Calculated properties

Q: What does r2SCAN-L give for cubic Cs2KRhF6 (Fm-3m, #225)?
A: The volume is 18.6 Å³ per atom.

Task: estimate the r²SCAN result for hexagonal HgZnSSe (P63mc, #186).
Answer: theoretical band gap 0.64 eV

Task: estimate the r2SCAN+D3(BJ) result for zinc-blende ZnSe (F-43m, #216).
Answer: volume 22.2 Å³ per atom
Experiment gives ZnSe (F-43m) a volume of 22.55 Å³/atom (diffraction).

Task: estimate the SevenNet-0 (machine-learned potential) result for Na2SiTeO6 (R3).
Answer: elastic constant C44 21.88 GPa, Poisson's ratio (Hill average) 0.295, longitudinal speed of sound in a polycrystal 5.852 km/s, transverse speed of sound in a polycrystal 3.155 km/s and elastic Debye temperature 459.3 K

Task: estimate the CAM-B3LYP result for rhombohedral LuScB2O6 (R-3, #148) (uniaxial strain ε = +0.5% along [0001]) (remark: without LO-TO splitting).
Answer: highest zone-center phonon 1267 cm⁻¹

Q: What does GGA-PBEsol give for monoclinic Ba4Y3LuO10 (Cm, #8) ((010)-plane biaxial strain: -1%)?
A: The static dielectric constant is 17.8.

Q: What does LDA (VWN)+SOC give for tetragonal Y2NiMg (P4/mmm, #123) (constrained to the Y2NiZn lattice)?
A: The density of states within about 0.2 eV of the Fermi level is 0.697 states/eV per atom.

Task: estimate the vdW-DF3-opt2 result for trigonal In2Ga4PAs5 (P3m1, #156).
Answer: volume 24.4 Å³ per atom

Task: estimate the DFT-LDA result for monoclinic SrZrSi2O7 (C2, #5) ((001)-plane biaxial strain: +1%).
Answer: theoretical smallest direct gap 4.563 eV

Q: What does SG4 give for monoclinic RbAgSb2S4 (C2, #5) (constrained to the RbKSb2S4 lattice) (remark: doubtful: a control may not isolate what it is meant to, or may not be quite as described; without LO-TO splitting)?
A: The highest zone-center phonon is 331 cm⁻¹.

Task: estimate the r²SCAN result for Pb4ZnCuO6 (C2/m) (on the lattice of Ba4ZnCuO6).
Answer: largest spin moment on one atom 0.564 μB

Q: What does DD-r2SCANH give for Sb4O7 (P-1) (on the lattice of Bi4O7)?
A: The theoretical smallest direct gap is 4.212 eV.

Q: What does r²SCAN give for rhombohedral Li2MgC2O6 (R-3m, #166)?
A: The hole mass (harmonic mean over directions) is 1.644 m_e.

Q: What does mBEEF give for hexagonal SrAgP (P-6m2, #187)?
A: The formation energy is -0.82 eV per atom.

Q: What does GGA-PBEsol give for tetragonal PdNiAuSn (I-4m2, #119)?
A: The density is 12.92 g/cm³, the mean distance to the nearest neighbour is 2.739 Å, the lattice constant a is 4.174 Å, the lattice constant c is 7.097 Å and the mean distance from the Au site to its 12 nearest neighbours is 2.810 Å.

Task: estimate the HSE result for triclinic Mg2ZnIn2Se6 (P1, #1) (remark: doubtful: it includes the strain energy of another functional's geometry).
Answer: energy of mixing from Zn3In2Se6 and Mg3In2Se6 in the R3 structure 1.642 meV/atom

Q: What does HSE give for rhombohedral ZnAl4Sb4S (R3m, #160)?
A: The volume is 27.7 Å³ per atom.

Task: estimate the PET-MAD-S 1.6 (machine-learned potential) result for trigonal RbGaPH (P3m1, #156).
Answer: bulk modulus 41 GPa

Task: estimate the PET-OMAD-S (machine-learned potential) result for orthorhombic CaGeSi (Imma, #74).
Answer: formation energy -0.37 eV per atom

Q: What does r²SCAN give for tetragonal InAlAsSb (P-4m2, #115)?
A: The lowest optical phonon at the zone centre (negative if imaginary) is 41.24 cm⁻¹, the mean lattice thermal conductivity at 300 K is 13.06 W/(m K), the lattice thermal conductivity across the c axis at 300 K is 15.22 W/(m K), the lattice thermal conductivity along the c axis at 300 K is 8.737 W/(m K) and the mean lattice thermal conductivity at 300 K with a single isotope of each element is 13.16 W/(m K).

Q: What does HSE give for orthorhombic LaAg3Si2 (Cmmm, #65) (constrained to the LaAg3Al2 lattice)?
A: The density of states within about 0.2 eV of the Fermi level is 0.341 states/eV per atom.

Task: estimate the HSE result for SrRhGe3 (I4mm) (at 7.5 GPa).
Answer: theoretical band gap 0.00 eV

Task: estimate the r²SCAN result for tetragonal Tl2BiOF5 (I4mm, #107).
Answer: formation energy -1.80 eV per atom

Q: What does HSE give for hexagonal Ni2PdSn (P63/mmc, #194)?
A: The lowest optical phonon at the zone centre (negative if imaginary) is 76.33 cm⁻¹.